DFT results

CuGaO2 (space group P3m1, #156) by PBEsol → volume 11.8 A^3/atom; vs lab value: CuGaO2 (R-3m): volume 11.32 Å³/atom (diffraction)
HfS8Sn3 (space group P2/m, #10), +1% equibiaxial strain in (001) by PET-OMAD-S+D3(BJ) (machine-learned potential) → volume 21.2 A^3/atom
KCuO (space group F-43m) by WC → volume 15.6 A^3/atom; vs lab value: KCuO (I-4m2): volume 19.82 Å³/atom (diffraction)
C3Ge2 (space group R3m, #160) by GFN1-xTB (tight binding) → volume 11.4 A^3/atom